NaBH4 (P42/nmc): calculated and measured properties

### Lattice constant a
| source | value | notes |
|---|---|---|
| vdW-DF3-opt2 | 4.276 Å | calculated |
| rev-vdW-DF2 | 4.302 Å | calculated |
| BEEF-vdW | 4.388 Å | calculated |
| RPBE | 4.509 Å | calculated |
| DFT-LDA | 4.161 Å | calculated |
| DFT (r2SCAN) | 4.283 Å | calculated |
| revPBE+D3 | 4.226 Å | calculated |
| optB88-vdW | 4.295 Å | calculated |
| hybrid DFT (HSE06) | 4.326 Å | calculated |
| B3LYP | 4.384 Å | calculated |
| vdW-DF2 | 4.361 Å | calculated |
| DFT (PBEsol) | 4.269 Å | calculated |
| DFT (PBE) | 4.36 Å | calculated |
| PBE0 | 4.333 Å | calculated |
| experiment | 4.332 Å | 10 K, neutron powder diffraction |
| experiment | 4.354 Å | tetragonal, 78 K, body-centred cell, X-ray diffraction |

### Lattice constant c
| source | value | notes |
|---|---|---|
| PBE+D3 | 5.765 Å | calculated |
| PBE0 | 5.836 Å | calculated |
| r²SCANh | 5.796 Å | calculated |
| DFT (PBE) | 5.892 Å | calculated |
| DFT (r2SCAN) | 5.791 Å | calculated |
| LAK | 5.781 Å | calculated |
| rev-vdW-DF2 | 5.818 Å | calculated |
| AM05 | 5.897 Å | calculated |
| DFT (PBEsol) | 5.805 Å | calculated |
| optB86b-vdW | 5.819 Å | calculated |
| DFT-LDA | 5.665 Å | calculated |
| BLYP | 5.937 Å | calculated |
| revTPSS | 5.815 Å | calculated |
| hybrid DFT (HSE06) | 5.836 Å | calculated |
| experiment | 5.869 Å | 10 K, neutron powder diffraction |

### Bulk modulus
| source | value | notes |
|---|---|---|
| RPBE | 14.9 GPa | calculated |
| r²SCANh | 22.2 GPa | calculated |
| HSE06+D3 | 24.6 GPa | calculated |
| BEEF-vdW | 19.1 GPa | calculated |
| PBE0 | 20.2 GPa | calculated |
| rVV10 | 23.6 GPa | calculated |
| DFT (r2SCAN) | 22.2 GPa | calculated |
| BLYP | 16.9 GPa | calculated |
| optB88-vdW | 22.2 GPa | calculated |
| DFT (PBEsol) | 21.6 GPa | calculated |
| DFT (PBE) | 19 GPa | calculated |
| DFT-LDA | 27 GPa | calculated |
| optB86b-vdW | 21.5 GPa | calculated |
| hybrid DFT (HSE06) | 20.1 GPa | calculated |
| experiment | 22.2 GPa | tetragonal |